Within HSE03, CFTS (Fmm2) is found to have a largest local spin magnetic moment μ_spin of 3.403 μ_B. Ni2PtMn (Pmm2) ((010) biaxial strain, ε∥ = -2.4%, ε⊥ = 0) was studied in GGA-PBE, where its net spin moment equals 1.18 μ_B/atom. sulfur (P3221) ((0001) biaxial strain, ε∥ = +1.5%, ε⊥ = 0) was studied in PBEsol+D3, where its me* equals 0.50 m₀. PbAu2Na2Ge (Cm) (+1.5% isotropic strain within the (001) plane) was studied in GGA-PBE, where its maximum first-shell Pb–neighbour separation r_max equals 2.952 angstrom and its strain along the (001) plane normal equals -1.585 %. CdPbSe2 (R-3m) (-1.5% isotropic strain within the (0001) plane) was studied in r²SCAN, where its volume equals 25.6 Å³ per atom. Within r²SCAN, SnHf2GeO8 (Cmmm) (-0.75% isotropic strain within the (010) plane) is found to have a volume of 11.4 Å³ per atom. Within GGA-PBE, Zr2Ni21B6 (Fm-3m) is found to have a unit-cell parameter a of 10.58 angstrom. As measured, it has a = 10.628 Å (diffraction). Within r²SCAN, a sheet of TaS2 is found to have an electronic DOS in a window of about ±0.2 eV centered on the Fermi energy of 0.505 states/eV per atom. Within GGA-PBEsol, alpha-lithium nitride (-0.5% isotropic strain within the (0001) plane) is found to have a lowest q = 0 optical phonon frequency ν_opt (minus sign if imaginary) of -104.9 1/cm. A sheet of CoSb2Te4 was studied in GGA-PBEsol, where its work function equals 4.11 eV. Al2Bi5LaO12 (Cm) was studied in r²SCAN, where its calculated electronic band gap equals 2.92 eV. Within PET-OMat-S (machine-learned potential), BAl2As2Sb (P3m1) is found to have a lowest q = 0 optical phonon frequency ν_opt (minus sign if imaginary) of 55.65 1/cm. Within HSE, Sc2InN3 (P-3m1) is found to have a calculated electronic band gap of 2.16 eV. Within WC, Ti5HfC3N3 (Pm) (sheared by +1.5% between the [001] and [010] axes) is found to have a calculated electronic band gap of 0.00 eV. Within SevenNet-l3i5+D3(BJ) (machine-learned potential), In4TeSeS2 (P3m1) is found to have a volume of 29.7 Å³ per atom. Within PET-OMat-S (machine-learned potential), Cr2AlNbSe6 (R3) (-0.75% biaxial strain in the (0001) plane) is found to have an energy relative to the unstrained structure of 0.842 meV/atom and an average in-plane stress (tensile positive) of -0.866 GPa. PdZrS4 (P2/m) was studied in rVV10, where its lowest q = 0 optical phonon frequency ν_opt (minus sign if imaginary) equals -81.20 1/cm. Within HSE06@PBE, a sheet of Bi2Te3 (+2% uniaxial strain along a shortest lattice vector) is found to have a calculated Eg^dir of 1.720 eV. Within GGA-PBE, Co12HoMg16 (I-43m) is found to have a volume of 16.1 Å³ per atom. Within GGA-PBEsol, LuSbO3 (R-3) is found to have a me* of 0.61 m₀. Within DFT-LDA, yttrium tantalate (P-4m2) (remark: doubtful) is found to have a me* of 0.62 m₀. Within SCAN, KBiHf2O6 (Pmm2) (+3% uniaxial strain along [010], other dimensions held) (remark: doubtful) is found to have a directionally averaged hole effective mass (harmonic mean) of 1.783 m₀. SrVAs2 (P21/c) was studied in PET-OMat-S (machine-learned potential), where its formation energy per atom equals -0.58 eV atom⁻¹. Within GLLB-SC, CdZnS2 (P3m1) (-0.75% uniaxial strain along [1-100]) is found to have a calculated electronic band gap of 2.52 eV. Within r²SCAN, zirconium silicate (P321) is found to have a formation energy per atom of -3.18 eV atom⁻¹. Experimentally, ZrSiO4 (phase not stated) has a formation enthalpy of -2033.4 kJ/mol (298 K). Within PBE+D3(BJ), Mo2WNbS8 (Imm2) (+1.5% isotropic strain within the (010) plane) (remark: doubtful) is found to have an electronic DOS in a window of about ±0.4 eV centered on the Fermi energy of 0.226 states/eV per atom. Within revTPSS, NiTi2Si (I-4m2) is found to have an electronic DOS in a window of about ±0.2 eV centered on the Fermi energy of 0.954 states/eV per atom and an avg. Fermi velocity vF of 2.162 10⁵ m/s. Within GFN1-xTB (tight binding), ordered InP0.75As0.25 (Amm2) is found to have a lowest q = 0 optical phonon frequency ν_opt (minus sign if imaginary) of 29.03 1/cm. Within GGA-PBE, Ni2PdSn (Fm-3m) is found to have a formation energy per atom of -0.17 eV atom⁻¹. Pb3ZrHf2O9 (P4/mmm) was studied in r²SCAN, where its formation energy per atom equals -2.79 eV atom⁻¹. wurtzite beryllium oxide (+1.5% [0001] uniaxial strain) was studied in GGA-PBEsol, where its volume equals 7.0 Å³ per atom. In the lab, unstrained BeO (P63mc) shows a volume of 6.90 Å³/atom (diffraction). ordered Si1.5Ge0.5C (P3m1) (P = 1.5 GPa) was studied in GGA-PBEsol, where its volume equals 12.8 Å³ per atom.